DFT results

Task: estimate the r2SCAN+rVV10 result for InGaTiO5 (P21/c).
Answer: volume 11.0 Å³ per atom

Q: What does HSE give for BiAg$_{3}$Cl$_{6}$ (R$\bar{3}$)?
A: The volume is 26.9 Å³ per atom.

Task: estimate the r²SCAN result for MgZnO2 (P4/mmm).
Answer: volume 9.5 Å³ per atom

Q: What does r²SCAN give for BaTi2AlO (P4/nmm)?
A: The volume is 18.5 Å³ per atom.

Task: estimate the r²SCAN result for BiZnTi$_{2}$ (P4/mmm).
Answer: volume 18.8 Å³ per atom

Task: estimate the r²SCAN result for nickeline (nickel arsenide) (P6$_{3}$/mmc).
Answer: volume 14.1 Å³ per atom
When it is measured, the volume is 14.07 Å³/atom (diffraction).

Q: What does r2SCANh give for LiCuMgSiS4 (Pc)?
A: The volume is 19.5 Å³ per atom.

Task: estimate the r²SCAN result for PbAl$_{16}$Ni$_{31}$Hf$_{16}$ (I$\bar{4}$m2).
Answer: volume 14.0 Å³ per atom